Simulation summary

crystal & symmetry & case & functional & calculated minimum direct band gap [eV] & experiment \\
\hline
SiGe & R-3m & - & PBE & 0.840 & - \\
KLaSn$_{2}$O$_{6}$ & P4/mmm & - & PBE & 2.084 & - \\
O3-lithium cobalt dioxide & - & biaxially strained by -1.5% in the (11$\bar{2}$0) plane & HSEsol & 4.211 & - \\
SnGeO$_{2}$ & - & two-dimensional crystal & HSE06 & 4.079 & - \\
MgTe & P63mc & +1% uniaxial strain along [11-20] & PBEsol & 2.329 & unstrained MgTe (F-43m): band gap = 3.6 eV \\
NaZnCO3F & P-6m2 & at 4 GPa & HSE06@PBE & 4.153 & - \\
tausonite (strontium titanium trioxide) & - & +2% (001) biaxial strain, out-of-plane dimension fixed & HSE06 & 3.440 & unstrained SrTiO3 (cubic perovskite, Pm-3m): smallest direct gap = 3.75 eV (Γ-Γ) \\
cubic BaSnO3 & Pm-3m & - & PBE & 1.002 & smallest direct gap = 3.1 eV (cubic perovskite, single crystal, optical transmission) \\
Y2O3 & R-3c & - & PBE & 4.702 & Y2O3 (Ia-3): band gap = 5.6 eV (approximate) \\
GaB$_{3}$N$_{2}$P$_{2}$ & Imm2 & +1.6% (010) biaxial strain, out-of-plane dimension fixed & PBE0 & 3.086 & - \\
K$_{5}$SeCl$_{3}$ & P$\bar{6}$2m & - & revPBE & 0.915 & - \\
KO$_{3}$Cl phase II & R3m & at the lattice parameters of KO$_{3}$Br & r²SCAN & 5.650 & unstrained KO3Cl (P21/m): band gap = 8.0 eV (reflection and photoemission yield spectra) \\
aktashite (Cu$_{6}$Hg$_{3}$As$_{4}$S$_{12}$) & - & - & PBEsol & 0.356 & - \\
sphalerite (zinc monosulfide) & - & - & WC & 2.017 & band gap = 3.8 eV (cubic, single crystal) \\
BaPbSn$_{2}$O$_{6}$ & P4/mmm & sheared by +2.4% between the [100] and [001] axes & PBEsol & 1.787 & - \\
Al$_{2}$NP & P3m1 & - & HSE06 & 0.243 & - \\
low cristobalite (silicon(IV) oxide) & - & - & LDA & 6.979 & SiO2 (P42/mnm): optical gap = 8.75 eV (single crystal, 290 K, optical absorption threshold) \\
Ca$_{3}$CdF$_{8}$ & Cmmm & uniaxial strain ε = -2% along [001] & PBE & 5.121 & - \\
Zn$_{2}$HfPbO$_{6}$ & R3 & - & optB86b-vdW & 1.457 & - \\
ordered InSe0.125S0.125Te0.75 & Cmm2 & +3% uniaxial strain along [001], other dimensions held & PBE0 & 1.254 & - \\
B3 aluminum monophosphide & - & +2.4% (110) biaxial strain, out-of-plane dimension fixed & HSE06 & 3.433 & unstrained AlP (F-43m): smallest direct gap = 3.62 eV \\
cadmium metastannate (CdSnO$_{3}$) & C2/m & uniaxial strain ε = +2.4% along [010] & PBE & 0.762 & unstrained CdSnO3 (Pnma): optical gap = 3.0 eV (at an unstated temperature) \\
W$_{3}$MoS$_{5}$Se$_{3}$ & Pm & under an applied pressure of 4 GPa & rev-vdW-DF2 & 1.177 & - \\
Sn$_{3}$SiO$_{8}$ & Pmmm & - & PBEsol & 0.566 & - \\